DFT results

Compound	Symmetry	Case	Method	Remark	Result	measured
LiBiSiO4	Pnma, no. 62	-	r2SCAN with independent particles and HSE06's gap	-	Abbe number 29.0; polarization anisotropy of the absorption onset 0.04 eV; ε_∞ (IPA) 3.81; maximum theoretical power conversion efficiency (PCE) of a solar absorber layer 500 nm thick 0.0 %; absorption coefficient at 589 nm 0.00 per μm	-
TiP-type ZrAs	P6_3/mmc, no. 194	-	r²SCAN	-	modulus of elasticity in shear 71 GPa; Young's modulus 179 GPa	-
YCrO4	I4_1/a, no. 88	-	r2SCAN+U	the magnetic order is undecided	maximum local magnetic moment 0.80 μB; μ_0M_s 0.00 T; energy of the lowest non-ferromagnetic order relative to the ferromagnetic state 0.0 meV per magnetic atom	-
PrMgSn	I4/mmm, no. 139	-	r²SCAN	4f moments left out	magnetic moment per atom 0.0 μB per atom	-
La5SbTe4(001) surface	I4/mmm, no. 139	-	r2SCAN+rVV10	-	WF 2.8 eV	-
Bi2NiO6	P4_2/mnm, no. 136	-	Boltzmann equation in the hybrid HSE06	without scattering by spins	ratio of maximum to minimum directional lattice thermal conductivity at 300 K from the Boltzmann transport equation with HSE06 1.14; κ_L along the lowest-κ direction at 300 K (HSE06, BTE) 12.12 W/(m·K); κ_l,avg (HSE06, T = 300 K) 12.68 W/(m·K)	-
BaZn2O3	Cmc2_1, no. 36	-	HSE06	-	calculated E_g (direct) 3.55 eV	-
CsMgPO4	Pnma, no. 62	-	HSE06	-	calculated bandgap 6.3 eV	-
antiperovskite Nd3InC	-	-	r²SCAN	-	heat of formation -0.5 eV atom⁻¹	-
Nd5GaTe4	I4/m	-	r2SCAN+rVV10, with independent particles	-	Im(ñ) of the film at 365 nm 1.23; film n at 365 nm 2.69	-
Fe8Ga2Si	C2/m	(100) surface	r²SCAN	-	WF 4.3 eV	-
MgBeSe2	Pna2_1, no. 33	carriers: electrons	full matrix elements in PBEsol, on HSE06's bands	-	electron mobility calculated with full electron–phonon matrix elements 410 cm²/Vs	-
chalcopyrite CuGaTe2	I-42d, no. 122	temperature: 600, carriers: electrons, doping: 19	r²SCAN	-	POP share of the total electron scattering rate at 600 K (pure crystal) 83 %; polar optical phonon scattering rate of electrons in the pure crystal at 600 K 19.0 per ps; electrical conductivity σ calculated with AMSET for 10¹⁹ cm⁻³ electron doping at 600 K 333 S/cm; electron deformation potential 7.0 eV; high-frequency dielectric constant used as input to AMSET 11.7; static dielectric constant used in AMSET 13.5	-
TiSn2	Fddd, no. 70	-	r²SCAN	-	heat of formation -0.2 eV atom⁻¹	-
KCu2VSe4	Ama2, no. 40	-	r2SCAN+rVV10	-	volume 24 Å³ per atom	volume = 24.37 Å³/atom (293 K, diffraction)
K2SnSe3	P-1, no. 2	-	perturbation theory (r2SCAN)	-	high-frequency dielectric constant used as input to AMSET 4.3	-